Formula  Space group  System  Functional  Remark  Result  experimental value
BaTiP2O8  P-3m1  -  GGA-PBEsol  doubtful  hole eff. mass (directional harmonic avg.) 2.835 m₀  -
Cs4KCuO2Se  P4/mmm  -  r²SCAN  without LO-TO splitting  maximum zone-center phonon frequency (no LO-TO splitting) 618 1/cm  -
AgRb$_{2}$GaF$_{6}$  P$\bar{3}$m1  -  HSE  -  calculated VBM–CBM gap 5.04 eV  -
Hg$_{2}$SbPO$_{4}$I$_{2}$  Pm  -  r2SCAN+D3(BJ)  -  average volume per atom 21.7 A^3/atom  -
AlB3N3Sb  R3m  -  AM05  -  ΔE$_{f}$ -0.23 eV/atom  -
Cu2Sb-type MnAlGe  P4/nmm  at 20 GPa  HSE  -  net spin moment 0.84 μB per atom  MnAlGe (Cu2Sb type, P4/nmm) at ambient pressure: saturation moment per atom = 0.567 μB
Ti$_{6}$Nb$_{3}$NiPd$_{2}$  Cmmm  [100], [001] shear strain component = +1.12%  BLYP  -  mean density of states in a window of roughly ±0.4 eV centred on E$_{F}$ 1.061 states/eV per atom  -
ordered In$_{0.6}$Ga$_{0.2}$Al$_{0.2}$N  R3m  +3% (10$\bar{1}$0) biaxial strain  GFN1-xTB (tight binding)  -  average volume per atom 15.8 A^3/atom  -
In3Al3P2Sb4  P3m1  at 6 GPa  PET-OMAD-S (machine-learned potential)  -  average volume per atom 26.1 A^3/atom  -
Ta2V3Ni  R-3m  -  mBEEF  -  mean density of states in a window of roughly ±0.2 eV centred on E$_{F}$ 1.100 states/eV per atom  -
ordered Mg$_{0.5}$Cd$_{0.5}$O  C2/c  -  r²SCAN  -  wavenumber of the lowest-lying optical phonon at the Brillouin zone centre (negative if imaginary) -75.81 1/cm  -
Cr2AlB  P63/mmc  -  GGA-PBEsol  without LO-TO splitting  maximum zone-center phonon frequency (no LO-TO splitting) 728 1/cm  -
ottemannite (Sn$_{2}$S$_{3}$)  Pnma  +0.5% axial strain in the [010] direction  HSE  -  wavenumber of the lowest-lying optical phonon at the Brillouin zone centre (negative if imaginary) 22.92 1/cm  -
ordered In$_{0.25}$Ga$_{0.5}$Al$_{0.25}$Sb  Cm  -  PET-OMAD-S (machine-learned potential)  without LO-TO splitting  maximum zone-center phonon frequency (no LO-TO splitting) 306 1/cm  -
δ-GaSe  P63mc  -2% uniaxial strain along [11-20]  RS-DDH  -  calculated minimum vertical band gap 2.093 eV  GaSe (P63mc): band gap = 2.3 eV (film, 3 layers, 77 K, scanning tunnelling spectroscopy)
KCuO  I4/mmm  -3% (001) biaxial strain  GGA-PBEsol  -  average volume per atom 18.4 A^3/atom  unstrained KCuO (I4/mmm): volume = 19.82 Å³/atom (diffraction)